crystal & symmetry & case & functional & remark & result & experimental value \\
\hline
cubic TaCoNiPt & F$\bar{4}$3m & - & HSE12s & without LO-TO splitting & highest Γ-point phonon frequency 227 cm^-1 & - \\
trigonal Ru$_{6}$PtNi$_{2}$ & P$\bar{3}$m1 & external pressure of 3 GPa & HSE06 & - & mean atomic volume 12.9 A^3/atom & - \\
Ca2Fe2Ga2C & C2/m & - & PET-OMat-S (machine-learned potential) & - & mean atomic volume 17.5 A^3/atom & - \\
Sc4Mn2Fe2Si3Ge & Pm & +1.5% biaxial strain in the (010) plane & PBEsol & - & mean atomic volume 14.9 A^3/atom & - \\
trigonal Ti$_{6}$Al$_{2}$O & P$\bar{3}$m1 & - & MACE-MPA-0 (machine-learned potential) & doubtful: the cell is unstable against strain in DFT & isotropic shear modulus μ (Hill approximation) 72.37 GPa; VRH Young's modulus 187.9 GPa; second-order elastic constant C$_{11}$ 239.7 GPa; second-order elastic constant C$_{12}$ 124.0 GPa; second-order elastic constant C$_{13}$ 96.01 GPa; second-order elastic constant C$_{33}$ 286.8 GPa & - \\
cubic LaAlO3 & Pm-3m & - & r2SCAN & - & computed direct band gap 4.139 eV & LaAlO3 (perovskite, R-3c): band gap 5.6 eV \\
monoclinic Zn$_{2}$Ti$_{2}$SnO$_{8}$ & C2/m & - & SevenNet-0 (machine-learned potential) & - & mean atomic volume 12.0 A^3/atom & - \\
rhombohedral ZnO & R3m & -3% isotropic strain within the (10$\bar{1}$0) plane & CHGNet 0.3.0 (machine-learned potential) & - & mean atomic volume 12.1 A^3/atom & unstrained ZnO (P63mc): volume 11.80 Å³/atom (diffraction) \\
Mg2Cd3S4Se & I-4m2 & - & PBEsol & - & mean atomic volume 24.6 A^3/atom & - \\
CsSe3Cl & R3m & - & PBEsol & doubtful & average electronic part of the relative permittivity 4.087; mean long-wavelength refractive index 2.022 & - \\
bcc Fe & - & uniaxial strain ε = -1.6% along [111] & PET-OMat-S (machine-learned potential) & - & mean atomic volume 11.3 A^3/atom & unstrained Fe (Im-3m): volume 11.70 Å³/atom (8 K, diffraction) \\
monoclinic Co$_{2}$Pt$_{2}$Cu$_{3}$ & C2/m & - & PBEsol & without LO-TO splitting & highest Γ-point phonon frequency 260 cm^-1 & - \\
orthorhombic HfCr$_{2}$N & Amm2 & - & PBEsol & - & mean atomic volume 13.0 A^3/atom & - \\
PbAg2SnS4 & I222 & - & MGGAC & - & directionally averaged hole effective mass (harmonic mean) 0.488 m₀ & - \\
FeHf2Ga2 & P4/mbm & - & r2SCAN & - & net magnetization 0.33 Bohr magnetons per atom & - \\
Mn6C2O & P42/mnm & - & CHGNet 0.3.0 (machine-learned potential) & - & mean atomic volume 10.4 A^3/atom & - \\
HgB2C8N8 & P-3m1 & at 0.5 GPa & HLE16 & - & computed band gap 5.49 eV & - \\
YPt4Ag & F-43m & on the lattice of CaPt4Ag & PBEsol & - & mean NN distance 2.792 Å; average Y-site bond length (16 nearest neighbors) 3.138 Å & - \\
orthorhombic HfGe$_{2}$ & Cmcm & uniaxial strain ε = -1% along [001] & CHGNet 0.3.0 (machine-learned potential) & - & E$_{strained}$ − E$_{unstrained}$ 0.415 meV per atom; uniaxial normal stress (compression negative) -0.886 GPa & - \\
tetragonal VCo & P4/nmm & - & LDA+SOC & - & net magnetization 0.36 Bohr magnetons per atom & - \\
monoclinic Sb$_{2}$AsTe & P2/m & P2/m-type order, 67% pairs of dissimilar atoms & HSE06 & - & computed band gap 0.00 eV & - \\
tetragonal Au$_{2}$Cu$_{3}$ & I4/mmm & - & PBEsol & - & mean atomic volume 13.6 A^3/atom & - \\
cubic CoW & Pm$\bar{3}$m & - & SevenNet-l3i5 (machine-learned potential) & not the ground state & mean atomic volume 13.6 A^3/atom & - \\
monoclinic Fe$_{4}$PtNi$_{3}$ & C2/m & - & WC & - & N(E) within ~0.2 eV of E$_{F}$ 0.611 states/eV per atom; spin polarization around the Fermi energy -44.08 %; highest spin moment of any atom 2.675 Bohr magnetons & - \\